First-principles data

pyrochlore Y2Ti2O7 in Fd-3m by HSE06 → effective isotropic shear modulus μ 113 GPa, orientation-averaged Young's modulus 287 GPa, Poisson's ratio of a randomly oriented polycrystal 0.269, second-order elastic constant C11 371 GPa, second-order elastic constant C12 125 GPa, second-order elastic constant C13 125 GPa [lab value: C11 329.5 GPa (single crystal, resonant ultrasound spectroscopy)]
BiAgCs₂Br₆ double perovskite by PBE0 → effective isotropic shear modulus μ 7.84 GPa, orientation-averaged Young's modulus 21.0 GPa, Poisson's ratio of a randomly oriented polycrystal 0.337, second-order elastic constant C11 33.9 GPa, second-order elastic constant C12 15.1 GPa, second-order elastic constant C13 15.1 GPa [lab value: Young's modulus 22.6 GPa, C11 40.2 GPa (single crystal, 293 K, Brillouin light scattering), C12 17.63 GPa (single crystal, inelastic X-ray scattering)]
famatinite-type Cu₃SbSe₄ by PBEsol → effective isotropic shear modulus μ 21.6 GPa, orientation-averaged Young's modulus 58.6 GPa, Poisson's ratio of a randomly oriented polycrystal 0.359, second-order elastic constant C11 88.4 GPa, second-order elastic constant C12 60.4 GPa, second-order elastic constant C13 59.8 GPa [lab value: shear modulus 19 GPa (298 K), Young's modulus 53 GPa (298 K), Poisson's ratio 0.3 (polycrystal, 96.6% dense, 295 K, from measured sound velocities)]
L12 AlNi₃ by r2SCAN → effective isotropic shear modulus μ 101 GPa, orientation-averaged Young's modulus 260 GPa, Poisson's ratio of a randomly oriented polycrystal 0.286, second-order elastic constant C11 273 GPa, second-order elastic constant C12 167 GPa, second-order elastic constant C13 167 GPa [lab value: shear modulus 77.8 GPa (L1_2), Young's modulus 203.1 GPa (polycrystal, 298 K), Poisson's ratio 0.305 (polycrystal, 298 K), C11 223 GPa (single crystal, 300 K), C12 149 GPa (L1_2, extrapolated to 0 K)]
Be2SiO4 in R-3 by optB88-vdW → effective isotropic shear modulus μ 97.1 GPa, orientation-averaged Young's modulus 247 GPa, Poisson's ratio of a randomly oriented polycrystal 0.272, second-order elastic constant C11 314 GPa, second-order elastic constant C12 135 GPa, second-order elastic constant C13 86.6 GPa [lab value: shear modulus 98.9 GPa (phenacite, single crystal, 298 K, isotropic average), C11 341.9 GPa, C12 148 GPa (phenacite, single crystal, 298 K), C13 136 GPa]
diamond-cubic Ge in Fd3̄m, #227 by revTPSS → effective isotropic shear modulus μ 49.0 GPa, orientation-averaged Young's modulus 118 GPa, Poisson's ratio of a randomly oriented polycrystal 0.208, second-order elastic constant C11 115 GPa, second-order elastic constant C12 43.8 GPa, second-order elastic constant C13 43.8 GPa [lab value: shear modulus 52 GPa (300 K), Young's modulus 131.6 GPa (isotropic aggregate from single-crystal data), Poisson's ratio 0.278 (close to -s12/s11, cube-axis value), C11 128.4 GPa (single crystal), C12 48.3 GPa (diamond, 300 K)]
portlandite CaO₂H₂ by revPBE+D3 → effective isotropic shear modulus μ 25.4 GPa, orientation-averaged Young's modulus 63.2 GPa, Poisson's ratio of a randomly oriented polycrystal 0.241, second-order elastic constant C11 104 GPa, second-order elastic constant C12 31.8 GPa, second-order elastic constant C13 15.2 GPa [lab value: shear modulus 20.9 GPa (single crystal, Brillouin scattering), Young's modulus 51.4 GPa (single crystal, Brillouin scattering), Poisson's ratio 0.305, C11 102 GPa (portlandite, single crystal, Brillouin spectroscopy), C12 36.18 GPa (portlandite), C13 8.9 GPa (single crystal, Brillouin scattering)]
3C-SiC in F-43m by SCAN → effective isotropic shear modulus μ 204 GPa, orientation-averaged Young's modulus 471 GPa, Poisson's ratio of a randomly oriented polycrystal 0.153, second-order elastic constant C11 414 GPa, second-order elastic constant C12 132 GPa, second-order elastic constant C13 132 GPa [lab value: shear modulus 192 GPa (zinc blende (3C, beta), quoted earlier experiment), Young's modulus 448 GPa (3C), Poisson's ratio 0.17 (β), C11 399 GPa (3C, Brillouin spectroscopy), C12 142 GPa (zinc blende (3C, beta), quoted earlier experiment)]